First-principles data

compound, space group, system, experimental value, theory, remark, result
Ba2HfTiO6, Fm-3m, -, -, PBEsol+U, doubtful: it includes the strain energy of another functional's geometry, energy per atom referenced to the Pmm2 atomic arrangement -14.63 meV atom⁻¹
orthorhombic strontium hafnate, "Pnma, #62", +3.6% (001) biaxial strain, "SrHfO3 (perovskite, Pnma): a = 4.069 Å (pseudocubic one-formula cell, on the paper's own axes); unstrained SrHfO3 (orthorhombic perovskite, Pnma): density 7.6 g/cm³", PBEsol, -, unit-cell edge length a 5.988 Å; lattice parameter b 8.419 Å; cell parameter along the c axis 5.578 Å; theoretical density 7.419 g/cm³; mean nearest-neighbour (NN) spacing 2.185 Å; distance from oxygen to the closest atom in its first coordination shell 2.084 Å
orthorhombic NbO8TiV2, "Cmmm, #65", -1% [100] uniaxial strain, -, PBEsol, -, net magnetization 0.25 μB per atom
orthorhombic ordered Sc0.75Al0.25N, "Pmmm, #47", -, -, r²SCAN, -, Hill shear modulus 167.1 GPa; Hill-averaged Young's modulus 400.8 GPa; Voigt-Reuss-Hill Poisson ratio ν_VRH 0.199; vL (polycrystal) 10.25 km s⁻¹; polycrystalline transverse sound velocity 6.280 km s⁻¹
wurtzite copper(I) chloride, "P63mc, #186", -, "a = 3.91, c = 6.42 Å (wurtzite, 298 K); CuCl (F-43m): density 4139 kg/m³", r²SCAN, -, unit-cell edge length a 3.761 Å; cell parameter along the c axis 6.279 Å; theoretical density 4.273 g/cm³; mean nearest-neighbour (NN) spacing 2.297 Å
rhombohedral lanthanum gallate, -, -, volume 11.91 Å³/atom (diffraction), PBE, -, volume 12.3 Å³/atom
WZ indium phosphide, -, "+3.6% [0001] uniaxial strain, lateral dimensions fixed", "InP (P63mc): band gap 1.42 eV (nanostructure, 300 K, photoluminescence)", GW (G0W0 from LDA), -, calculated VBM–CBM gap 0.91 eV
hexagonal C4DyLaRu6, "P6/mmm, #191", +1.2% (11-20) biaxial strain, -, PBE, -, volume 13.0 Å³/atom
FeSbSe4, -, isolated sheet, -, r²SCAN, not the ground state; doubtful, work function 5.14 eV
half-Heusler NiSbTb, -, -, volume 21.11 Å³/atom (diffraction), PBE, -, volume 21.7 Å³/atom
LuGa2AlO6, Cm, -, -, PBE, -, average electron effective mass 0.31 m0
trigonal GaN3Sc2, "P-3m1, #164", -, -, PBE, -, theoretical density 5.124 g/cm³; mean nearest-neighbour (NN) spacing 2.206 Å; unit-cell edge length a 3.156 Å; cell parameter along the c axis 7.575 Å; average Ga-site bond length (6 nearest neighbors) 2.181 Å